First-principles data

- ZrHfO<sub>4</sub> in Pmmm: r²SCAN (remark: doubtful) electron effective mass m* 0.80 m₀
- Ta<sub>4</sub>AlW<sub>5</sub> in P4/mmm: LDA near-Fermi-level density of states (DOS, window half-width ≈ 0.2 eV) 0.709 states/eV per atom
- Sr<sub>3</sub>Sc<sub>2</sub>O<sub>7</sub> in I4/mmm: SOGGA near-Fermi-level density of states (DOS, window half-width ≈ 0.4 eV) 0.886 states/eV per atom
- Rb<sub>6</sub>O<sub>2</sub>ClBr in Cmmm: LAK (remark: doubtful: it includes the strain energy of another functional's geometry) formation energy from the elements -1.5 eV/atom
- Cd<sub>8</sub>GaSi in P1: WC (remark: doubtful) near-Fermi-level density of states (DOS, window half-width ≈ 0.2 eV) 0.294 states/eV per atom
- Ti<sub>5</sub>In in Cmmm, uniaxial ε_[010] = +1.5%, ε<sub>⊥</sub> = 0: AM05 near-Fermi-level density of states (DOS, window half-width ≈ 0.2 eV) 1.396 states/eV per atom
- CsSrCO3F in P-6m2, -3% biaxial strain in the (11-20) plane, other dimensions held: GGA-PBEsol (remark: doubtful) m<sub>h</sub>* (harmonic average over directions) 1.920 m₀
- Y<sub>4</sub>Hf<sub>3</sub>Zr<sub>3</sub>O<sub>18</sub> in Cm: vdW-DF3-opt1 computed bandgap 2.9 eV
- C<sub>16</sub>H<sub>6</sub>F<sub>4</sub>N<sub>2</sub>O<sub>2</sub> in P2<sub>1</sub>/c, at p = 6 GPa: r²SCAN+D3(BJ)-ATM computed bandgap 1.0 eV
- CsUAuTe3 in Cmcm: v2-sregTM magnetic moment 0.3 μB/atom
- Ge<sub>3</sub>Hg<sub>3</sub>Se<sub>5</sub>Te in C2/m: r²SCAN average distance from the Ge site to its 6 nearest neighbors 2.875 Å
- hematophanite (Pb<sub>4</sub>Fe<sub>3</sub>O<sub>8</sub>Cl): WC spin polarization P close to the Fermi level -43.05 %, largest local spin magnetic moment μ<sub>spin</sub> 3.810 Bohr magnetons [lab value: ordered moment 3.94 μB (for Fe, 10 K, neutron powder diffraction)]
- delafossite PdCoO<sub>2</sub>: vdW-DF3-opt2 near-Fermi-level density of states (DOS, window half-width ≈ 0.2 eV) 0.181 states/eV per atom, Fermi-surface average of v<sub>F</sub> 4.694 10⁵ m/s
- Pt<sub>4</sub>Cu<sub>3</sub> in R3, uniaxial strain ε = -1% along [1-100]: PET-MAD-S 1.6 (machine-learned potential) mean atomic volume 14 Å3/atom
- Pd2InTe in P-6m2: GGA-PBEsol formation energy from the elements -0.4 eV/atom
- Os<sub>4</sub>Rh<sub>5</sub> in I4/mmm: r²SCAN formation energy from the elements 0.0 eV/atom